Calculated properties

The (0001) surface of hcp Al (P63/mmc) (11.7 Å film) was studied in WC (remark: doubtful), where its electronic density of states near the Fermi level (within about 0.2 eV) equals 0.419 states/eV per atom. The (100) face of Pb3STe2 (I4/mmm, No. 139) (8.9 Å thick film) was studied in DFT-PBEsol, where its surface formation energy equals 0.2 J m⁻². An ultrathin sheet of W2Se3S (Cm, No. 8) (1L) was studied in DFT (r2SCAN), where its ionisation energy equals 5.4 eV. A neutral Mg vacancy (V(Mg)) in wurtzite MgO (P63mc, No. 186) (36-atom host supercell) was studied in mBJ, where its net magnetic moment of the simulation cell (spin only) equals 2 μ_B and its highest spin magnetic moment among all atomic sites equals 0.647 μ_B. An ultrathin sheet of PbSe (Cmcm, No. 63) (3 ML) was studied in DFT-PBE, where its conduction band minimum below the vacuum level equals 3.5 eV. As measured, PbSe (Fm-3m) has an electron affinity of 4.2 eV. The (010) face of TaHf2C3 (Immm, No. 71) (9.1 Å thick film) was studied in rev-vdW-DF2, where its computed Eg equals 0.0 eV. Hf3ZrS3Se5 (P3m1) was studied in DFT (LDA), where its computed gap between the highest occupied and lowest unoccupied levels equals 0.067 eV. Within PBE0@PBE, Sn2SiGeO8 (Pm, No. 6) is found to have a computed Eg of 3.7 eV. Within DFT-PBE, the (100) surface of Ca3Hg2 (P4/mbm) (16.7 Å film) (remark: doubtful: it includes the strain energy of another functional's geometry) is found to have a surface formation energy of 0.7 J m⁻². SbAsI6 (R3, No. 146) was studied in PBE+D3(BJ), where its harmonic mean of the directional hole effective masses equals 0.898 m_0, its G_VRH equals 8.29 GPa, its isotropic Young's modulus in the Voigt–Reuss–Hill (VRH) scheme equals 20.62 GPa, its Γ-point frequency of the computational cell's topmost phonon branch equals 180.6 cm-1, its alloy formation enthalpy from the R-3 parent compounds SbI3 and AsI3 equals 3.432 meV/atom and its VRH Poisson's ratio equals 0.244. Within DFT (LDA), the (11-20) face of MoHfCN (P3m1, No. 156) (7.4 Å thick film) (remark: doubtful: it includes the strain energy of another functional's geometry) is found to have a surface formation energy of 3.2 J m⁻². Within DFT-PBE, a neutral N vacancy (V(N)) (site 1 of 6) in Al2GaInY2N6 (P1, No. 1) (36-atom host supercell) is found to have a maximum host-atom displacement Δr_max of 0.422 Å. Within r2SCAN+D3(BJ), ReMoS4 (C2/m, No. 12) is found to have a cell volume per atom of 18 Å³ per atom. Within DFT-PBEsol, the (100) surface of GeSiO4 (Pmn21) (4.2 Å film) is found to have a surface formation energy of 2.3 J m⁻². Within MACE-MPA-0 (machine-learned potential), a neutral In vacancy (V(In)) in AlInCdO4 (Cm, No. 8) (biaxially strained by -1.6% in the (11-20) plane (ordered-cell indices), supercell of 28 atoms, chemical potentials of the pure elements) is found to have a defect formation enthalpy ΔHf of 7.6 eV. A Te dopant on an As site (Te(As)) (next to 4 In) in GaIn2As2Sb (P3m1, No. 156) (on 1 of 8 sublattice sites) was studied in SCAN (remark: doubtful: it includes the strain energy of another functional's geometry), where its substitution energy equals 0.3 eV. Within SevenNet-l3i5 (machine-learned potential), ZrSiC2 (P63mc, No. 186) is found to have a lowest zone-center optical phonon frequency (negative if imaginary) of 51.33 cm-1. The (11-20) face of wurtzite LiCl (13.7 Å thick film) was studied in HSE06@PBE, where its ionisation energy equals 8.6 eV. The (10-10) face of wurtzite HgSe (7.5 Å thick film) was studied in DFT-PBEsol, where its average distance from each atom to its closest neighbor equals 2.589 Å, its separation of the film's two opposite outermost atomic planes equals 5.475 Å and its shortest interatomic distance equals 2.549 Å. Within DFT (LDA), a neutral Si vacancy (V(Si)) in SnSiC2 (P63mc, No. 186) (32 atoms per supercell, pure elements as reference) (remark: doubtful: it includes the strain energy of another functional's geometry) is found to have a defect formation enthalpy ΔHf of 6.1 eV. The (010) surface of Mg3ZnCd2Te6 (Cm) (20.4 Å film) was studied in PBEsol+D3, where its ionisation energy equals 5.4 eV. HgCd5Se5Te (P3m1, No. 156) was studied in DFT-PBEsol, where its a-axis lattice constant equals 4.360 Å and its cell length c equals 21.40 Å. Within DFT-PBE, an ultrathin sheet of SnPbO2 (P21/m, No. 11) (1L) is found to have a conduction band minimum below the vacuum level of 2.1 eV. A C dopant on a N site (C(N)) (site 2 of 4) in NbTaAl2N4O2 (P1, No. 1) (with 12.5% carbon) was studied in DFT-PBEsol, where its computed maximum bandgap in the neighbourhood of the Fermi energy equals 1.288 eV and its computed gap between the highest occupied and lowest unoccupied levels equals 0.914 eV. Within hybrid DFT (HSE06), an ultrathin sheet of BiSbSe2Te (R3m, No. 160) (2 ML) is found to have a computed Eg of 1.1 eV. In the lab, bulk BiSbSe2Te (tetradymite solid solution, R-3m) shows a band gap of 0.3 eV (77 K, scanning tunneling spectroscopy). Within DFT-PBE, the (11-20) face of BaS (P63/mmc, No. 194) (8.7 Å thick film) is found to have an ionisation energy of 4.1 eV. When BaS (cubic, Fm-3m) is measured, the ionisation energy is 4.9 eV (298 K, photoelectric threshold). Within optB88-vdW, the (010) face of Ge2Sb2Te5 (Cm, No. 8) (9.0 Å thick film) (remark: doubtful: it includes the strain energy of another functional's geometry) is found to have a surface formation energy of 0.3 J m⁻². Within AM05, L12 PtNi3 is found to have an electronic density of states near the Fermi level (within about 0.4 eV) of 1.464 states/eV per atom, a spin polarisation of the electronic states near the Fermi level of -56.66 % and a highest spin magnetic moment among all atomic sites of 0.753 μ_B. An O dopant on a S site (O(S)) (next to 6 W) in WTiCS (P-6m2, No. 187) (on 1 of 8 sublattice sites) was studied in DFT-PBEsol, where its substitution energy equals -0.8 eV. Within PBE+D3(BJ), a neutral S vacancy (V(S)) (site 7 of 8) in MoW2NbS8 (P3m1, No. 156) (36-atom host supercell) is found to have an average outward breathing displacement of the defect's nearest neighbours of -0.023 Å and a maximum host-atom displacement Δr_max of 0.030 Å. Within DFT-PBE, the (10-10) surface of K3BrI2 (P-3m1) (4.3 Å film) is found to have an ionisation energy of 5.2 eV. SiC (Cm, No. 8) was studied in DFT-PBE, where its cell volume per atom equals 11 Å³ per atom. Experimentally, SiC (R3m) has a volume of 10.35 Å³/atom (diffraction).